HSE06 hybrid DFT predicts that a (100)-oriented surface of Ti₅In₂Sn (#139) (6.2 Å slab) has a computed band gap of 0.00 eV.

r2SCAN meta-GGA predicts that the (100) surface of MgCu2SiSe4 (I-42m) (11.3 Å film) has a surface energy of 0.78 J/m2.

r2SCAN meta-GGA gives a palladium-on-platinum substitution in CoPtCu₂ (#99) (1 out of 8) a substitution energy of 0.25 eV.

PET-OMAD-S (machine-learned potential) predicts that AlB₂As₂Sb (#156) has a volume of 18.1 Å³/atom.

r2SCAN meta-GGA predicts that a (112̄0)-oriented surface of TiTaAlN (#187) (4.5 Å slab) has a surface energy of 2.33 J/m2.

r2SCAN meta-GGA predicts that a niobium-on-scandium substitution in C15 ScIr₂ (1 out of 8) has a lattice constant a of 7.361 Å, a mean distance from the doped site to its 16 nearest neighbours of 3.057 Å and a change in volume per atom of -0.472 %.

r2SCAN meta-GGA gives S substituting for P (4-fold site) in Sr2MnPt7P3 (F222) (1 in 6) a density of states within about 0.4 eV of the Fermi level of 0.304 states/eV per atom, a spin polarisation near the Fermi level of 11.82 %, a net spin moment of the cell of 9.812 μB and a largest spin moment on one atom of 4.378 μB.

WC predicts that CaAl₂O₄ (#11) has a computed widest gap near the Fermi level of 5.066 eV and a computed gap between filled and empty levels of 5.066 eV.

DFT (PBEsol) predicts that C14 Laves phase KAg₂ has an energy of formation of 0.05 eV/atom.

vdW-DF gives ordered Sn₀.₅Ge₀.₅Te (#63) an energy of formation of -0.17 eV/atom.

EAM (force field) gives Pt2Ag5 (C2/m) a bulk modulus of 130 GPa.

HSE06 hybrid DFT gives MAX-phase Nb₂GaC a density of states within about 0.4 eV of the Fermi level of 0.330 states/eV per atom.

HSE03+SOC predicts that the (001) surface of BaIrIn2 (Cmcm) (16.1 Å film) has a density of states within about 0.2 eV of the Fermi level of 0.447 states/eV per atom.

TM predicts that Sn substituting for V in Ca3VN3 (Cmcm) (1 in 4) has a net spin moment of the cell of 1 μB and a largest spin moment on one atom of 0.102 μB.

HSE06 hybrid DFT gives Ta₅VCo₁₀ (#71) (remark: doubtful: it includes the strain energy of another functional's geometry) an energy of formation of -0.04 eV/atom.

PBEsol+DMFT gives a lithium-on-titanium substitution in Ti₂AlN (#194) (1 out of 16) a largest lasting moment of a d shell in the paramagnet of 0.114 μB and a largest instantaneous moment of a d shell of 1.554 μB.

When bulk YVO4 (zircon, I41/amd) is measured, the band gap is 3.8 eV (single crystal, optical absorption and reflectance). AM05 gives the (101) surface of scheelite-type YVO4 (I41/a) (4.6 Å film) a computed smallest direct gap of 3.662 eV.

PET-OMat-S (machine-learned potential) predicts that a neutral vacancy on the strontium sublattice (site 2 of 2) in Sr₂CuSi (#160) (28-atom supercell, referenced to the pure elements) has a defect formation energy of 1.60 eV.

HSE12 predicts that the (100) surface of Ba3Pd2Ga2 (Immm) (8.7 Å film) has a work function of 2.57 eV.

PBEsol+DMFT predicts that the (101) surface of Fe5Ir (P4/mmm) (8.0 Å film) has a largest lasting moment of a d shell in the paramagnet of 2.760 μB and a largest instantaneous moment of a d shell of 2.910 μB.

HSE06+D3(BJ) predicts that a neutral vacancy on the bromine sublattice in HgBr₂ (#164) (in the bromine-rich limit, using a cell of 27 atoms) (remark: doubtful: it includes the strain energy of another functional's geometry) has a defect formation energy of 2.98 eV.

DFT (PBEsol) gives FrNaLiP (Pmn21) a computed band gap of 0.34 eV.

MGGAC gives Ge substituting for Al in MgAl2O4 spinel (Fd-3m) (1 in 16) a net spin moment of the cell of 0.996 μB and a largest spin moment on one atom of 0.374 μB.

DFT (PBEsol) predicts that a (100)-oriented surface of Pt₃Au₂Cu₄ (#12) (16.0 Å slab) has a work function of 4.98 eV.